crystal  space group  observed  functional  incompressibility [GPa]
TaMo2Si6  I4/mmm  -  r²SCAN  209
Na16Ga4GeTe12  I23  -  r²SCAN  19
SrScRhO4  Pnma  -  r²SCAN  173
MgS2  #205  -  r²SCAN  66
AcKS2  #141  -  r2SCAN+rVV10  44
Ge2Ru2Sc  #57  -  r²SCAN  179
Lu5Mo2O12  #5  -  r2SCAN+U  176
zincblende SZn  #216  bulk modulus = 77.1 GPa  r²SCAN  79
Ag2Cs2GaRbS4  #14  -  r2SCAN+rVV10  22
Li4O5W  #2  -  r2SCAN+U  94
Cs4FeO6Sb  #38  -  r2SCAN+U  47
Cu7NaSe8Ti2  #115  -  r²SCAN  59
Cu2Si2Sr  #139  -  r²SCAN  92
Hf3CO4  Cmcm  -  r²SCAN  192
Co2CrRh3S8  #166  -  r2SCAN+rVV10  106
C2HfLaN5Si4  #36  -  r²SCAN  211
BeMgS2  #33  -  r²SCAN  76
Hf3Ti2B8N  P-6m2  -  r²SCAN  258
Ac4S3Sb  #12  -  r²SCAN  68
Lu3ScO6  Ia-3  -  r²SCAN  166
orthorhombic kappa-Ga2O3  -  Ga2O3 (β, C2/m): bulk modulus = 202 GPa  r²SCAN  201
NaAgI2  P4/mmm  -  r2SCAN+rVV10  30
Ca3O12V3Zn2  #142  -  r2SCAN+U  122
Bi4Li3MgSn4Y4  #111  -  r2SCAN+rVV10  52